Pb3O4 (lead oxide) (P42/mbc), Mn on the Pb site (3-fold site), 1 in 12; DFT-HSE06 (remark: doubtful: it includes the strain energy of another functional's geometry); substitution energy E_sub 0.02 eV
PrCu2Ge2 (I4/mmm), neutral Pr vacancy, 25-atom cell; DFT-r2SCAN; electronic density of states near the Fermi level (within about 0.4 eV) 0.507 states/eV per atom; spin polarisation in the vicinity of the Fermi level 34.84 %; total magnetization of the cell 8.961 μ_B; maximum local spin moment 1.966 μ_B
Zr3Au3Cu2 (P-62m), (10-10) surface, 5.9 Å film; r2SCAN+D3(BJ)-ATM; electronic density of states near the Fermi level (within about 0.2 eV) 1.258 states/eV per atom
IrNi14Ga intermetallic (Amm2), neutral Ir-on-Ni antisite (site 6 of 7), 48-atom cell, from the pure elements; vdW-DF2 (remark: doubtful: it includes the strain energy of another functional's geometry); defect formation energy 1.30 eV
KAuI4 (potassium gold iodide) (P21/c); DFT-HSE06; average volume per atom 43.0 A^3/atom [observed: volume 38.89 Å³/atom (diffraction)]
MgLa2Al (Fm-3m), (110) surface, 8.1 Å film; DFT-PBEsol; specific surface energy 0.94 J/m2
PrC3O6H3 (R3m); HSE12s (remark: doubtful); computed largest Eg near the Fermi energy 6.118 eV
Y2Nb2C3 (yttrium niobium carbide) (P-1), neutral C vacancy defect (next to 2 Nb), 35-atom cell; r2SCAN+D3(BJ)-ATM; electronic density of states near the Fermi level (within about 0.4 eV) 0.504 states/eV per atom
ScV4Al8 intermetallic (I4/mmm), neutral Al vacancy defect (12-fold site), 26-atom cell, from the pure elements; WC (remark: doubtful: it includes the strain energy of another functional's geometry); defect formation energy 3.06 eV
WCrO4 (tungsten chromium oxide) (Cmmm), (010) slab, 6.7 Å film; DFT-HSE06 (remark: not the ground state); maximum local spin moment 2.946 μ_B
Ca3STe2 (P63/mmc), (10-10) slab, 11.0 Å film; sX-LDA (remark: doubtful: the cells may differ in a second way, such as a distortion that only some of them made, so their differences needn't come from the stated change); computed minimum vertical band gap 0.704 eV
CrIr (P4/mmm), (101) surface, 8.6 Å film; vdW-DF3-opt1; vacuum work function 5.33 eV
TiRuPtAl intermetallic (P4mm), Nb on the Ti site, 1 in 8; DFT-PBEsol; electronic density of states near the Fermi level (within about 0.4 eV) 0.652 states/eV per atom
In2Ga2AlN5 (Cm), neutral N interstitial, 30-atom cell; LAK; total magnetization of the cell 1.011 μ_B; maximum local spin moment 0.338 μ_B
Au3Ag2Zn2 intermetallic (C2/m), (001) slab, 6.3 Å film; r2SCAN+D3(BJ)-ATM+SOC; vacuum work function 4.80 eV
Ge6STe5 (P1), neutral interstitial Li, 24-atom cell, from the pure elements; DFT-r2SCAN (remark: doubtful: it includes the strain energy of another functional's geometry); defect formation energy -0.34 eV
ordered TaWS1.5Se2.5 (Cm); mTASK; electronic density of states near the Fermi level (within about 0.4 eV) 0.294 states/eV per atom
Al2CO (I-42d); DFT-PBEsol; me* 0.37 m_0
Ru4RhNi intermetallic (P3m1); PET-OMat-S (machine-learned potential); GH 135.2 GPa; Hill-averaged Young's modulus 347.2 GPa; stiffness matrix element C11 469.6 GPa; stiffness matrix element C12 171.4 GPa; stiffness matrix element C13 159.5 GPa; stiffness matrix element C33 492.6 GPa
Co2Ni7PtPd2 intermetallic (I4mm); EAM (force field); θD from the mean sound velocity 346.4 K
Ca4BiTe2I (I4/mmm), neutral interstitial Li, 32-atom cell, from the pure elements; SevenNet-0 (machine-learned potential); defect formation energy -0.01 eV
K2PbSeTe (P21/m), (010) slab, 11.3 Å film; DFT-HSE06; computed band gap 1.94 eV
CoNi3Cu2 intermetallic (P3m1); DFT-PBEsol; electronic density of states near the Fermi level (within about 0.2 eV) 0.965 states/eV per atom; spin polarisation in the vicinity of the Fermi level -60.84 %; GH 91.70 GPa; Hill-averaged Young's modulus 240.1 GPa; stiffness matrix element C11 369.3 GPa; stiffness matrix element C12 147.7 GPa
monoclinic CaC2-III, N on the C site (5-fold site), 1 in 16; r2SCAN+D4; substitution energy E_sub -1.33 eV